DFT results

According to HSE06 hybrid DFT, Be₄PoSe₃ (space group P3m1) has a theoretical band gap of 1.75 eV.

According to r2SCAN meta-GGA, HgSc₇N₇ (space group P4/mmm) has a density ρ of 5.19 g/cm3, an energy above the convex hull of competing phases of 106 meV per atom, a cohesion energy of 6.07 eV per atom and a total DOS at the Fermi energy of 0.03 per eV per atom.

According to r2SCAN meta-GGA, the (001) surface of Mn3Pd6Pb (space group P4/mmm) (remark: on the Pd side of (001), S next to Pd, H to Mn and Pd) has an E_ads(dissociated H₂S, adjacent fragments, r2SCAN) of -1.37 eV.

At the r2SCAN+rVV10 level, GaAl₂Sb₃ (space group Pmn2₁) shows a total (electronic + ionic) dielectric constant ε_0 for screening of a point charge of 12.7.

According to r2SCAN meta-GGA, Sc₈N₇ (space group Fm3̄m) has a density ρ of 4.16 g/cm3, an energy above the convex hull of competing phases of 14 meV per atom, a cohesion energy of 6.42 eV per atom and a total DOS at the Fermi energy of 0.18 per eV per atom.

At the HSE06 hybrid DFT level, Mo₂TeI₂ (space group Cmcm) shows a theoretical band gap of 0.85 eV.

According to r2SCAN meta-GGA, Ge₂MoO₇ (space group Cm) has a shear modulus of elasticity of 16 GPa and a tensile modulus of 36 GPa.

At the r2SCAN meta-GGA level, Ba₂Mg₁₄Pt₈Cu₂₁ (space group R3̄m) shows an atomic volume of 16.2 Å³/atom.

At the r2SCAN meta-GGA level, Mo3Au2Si4 (space group I4/mmm) shows an atomic volume of 14.6 Å³/atom.

At the HSE06 hybrid DFT level, Cs₆Rb₈Si₄Te₃F₂₄ (space group R3̄m) shows a theoretical minimum vertical gap between the valence and conduction bands of 3.17 eV and a theoretical energy gap including spin-orbit interaction of 2.79 eV.

According to PBEsol ΔSCF, scaled to measurement, LaYB₂O₆ (space group P1̄) (site: Y) has an estimated E_abs (Ce³⁺, lowest 4f→5d) of 3.41 eV.

At the r2SCAN meta-GGA level, TaNi (space group Pmma) (remark: the magnetic order is undecided) shows a maximum local moment m_max of 0.19 μ_B, a saturation magnetization of 0.16 T, an abs((N_↑ − N_↓)/(N_↑ + N_↓)) at E_F of 2 % and an E(lowest non-FM order) − E(FM) of 0.0 meV per magnetic atom.